Calculated properties

Within DFT-r2SCAN, Pd2TeSe3 [P2_1] is found to have a density of states within about 0.4 eV of the Fermi energy of 0.552 states/eV per atom.

Within DFT-r2SCAN, CuCrO2 [C2/m] is found to have a maximum spin magnetic moment on a single atom of 2.841 μ_B. Experimentally, CuCrO2 (R-3m) has an ordered moment of 2.8 μB (single crystal, for Cr, 5 K, neutron diffraction).

Cu4NF [P-43m] was studied in SevenNet-l3i5 (machine-learned potential), where its volume per atom equals 12.9 Å3/atom.

Within DFT-PBEsol, Sr2TiRuO6 [P4/mbm] is found to have a density of states within about 0.4 eV of the Fermi energy of 0.302 states/eV per atom, a degree of spin polarisation around EF of -13.96 % and a maximum spin magnetic moment on a single atom of 0.780 μ_B.

Within PBE+D3(BJ), ZrMo2ReS8 [P3m1] (-1.2% biaxial strain in the (0001) plane) (remark: doubtful) is found to have a density of states within about 0.4 eV of the Fermi energy of 0.302 states/eV per atom.

Within DFT-PBE, BaSrHf2O6 [P4/mmm] (+1.6% biaxial strain in the (001) plane, other dimensions held) is found to have a mean nearest-neighbour (NN) spacing of 2.267 angstrom, a minimum first-shell distance around Hf of 2.057 angstrom and a longest Hf–neighbour distance in the first coordination sphere of 2.116 angstrom.

WMoN2 [P-3m1] (at 4 GPa) was studied in AM05, where its volume per atom equals 9.7 Å3/atom.

Within DFT-PBE, Sr2TiSnO6 [Fm-3m] (at 6 GPa) is found to have a volume per atom of 12.6 Å3/atom.

SnCO4 [C2/m] was studied in DFT-PBEsol, where its volume per atom equals 13.2 Å3/atom.

Within DFT-PBEsol, RuCo3Si4 [R3] (+0.5% uniaxial strain along [1-100]) is found to have a density of states within about 0.2 eV of the Fermi energy of 0.608 states/eV per atom, a degree of spin polarisation around EF of -37.17 %, a maximum spin magnetic moment on a single atom of 0.248 μ_B, a strain energy of 0.253 meV atom⁻¹ and an applied uniaxial stress (σ > 0 for tension) of 1.400 GPa.

WMoO6 [P2_1] was studied in DFT-PBEsol (remark: doubtful), where its effective mass of electrons equals 0.46 m_0.

Within PET-OMat-S (machine-learned potential), CdSnO2 [P4/nmm] (at 1.5 GPa) is found to have a volume per atom of 20.1 Å3/atom.

HgSnSTe [R3m] was studied in PW91, where its density of states within about 0.2 eV of the Fermi energy equals 0.393 states/eV per atom and its average electron speed at the Fermi level equals 6.192 10⁵ m/s.

Within PBE+D3(BJ), NaH4BO4 [P2_1/c] (at 0.5 GPa) is found to have a volume per atom of 8.4 Å3/atom. In the lab, NaH4BO4 (P21/c) at ambient pressure shows a volume of 8.88 Å³/atom (diffraction).

Pt3Cd3Sn2 [Pm] (-1% biaxial strain in the (001) plane) was studied in DFT-PBEsol, where its volume per atom equals 19.1 Å3/atom.

Al2Ge2O5 [P-3m1] (on the lattice of Sc2Ge2O5) was studied in DFT (LDA), where its computed lowest direct bandgap equals 0.829 eV.

Within HSE06@PBE, HfPtS2Se2 [Pm] (+4.5% shear strain between [010] and [100]) is found to have a computed lowest direct bandgap of 1.346 eV.

Within HSE06@PBE, Na2Be3S4 [P-6m2] is found to have a computed lowest direct bandgap of 3.462 eV.

HfVW [Imma] was studied in DFT (LDA), where its volume per atom equals 16.4 Å3/atom.

A sheet of SnAsSe3 (+1.2% uniaxial strain in its plane, at right angles to a shortest lattice vector) was studied in HSE03, where its valence band maximum below the vacuum level equals 5.39 eV.

PdAg3 [Cmmm] was studied in revPBE, where its density of states within about 0.2 eV of the Fermi energy equals 0.291 states/eV per atom and its average electron speed at the Fermi level equals 9.525 10⁵ m/s.

Within DFT-r2SCAN, Sc4AlN5 [Immm] (remark: doubtful) is found to have an effective mass of electrons of 0.29 m_0.

Within DFT-PBE, L10 PtFe [P4/mmm] (remark: not the ground state) is found to have a net spin moment of 0.00 μ_B/atom. In experiments on PtFe (P4/mmm), the net moment is 1.7 μB/atom.

Within GW (G0W0@PBEsol), TiO2 [P42/nmc] (at 8 GPa) is found to have a computed lowest direct bandgap of 3.940 eV. In experiments on TiO2 (anatase, I41/amd) at ambient pressure, the smallest direct gap is 3.5 eV.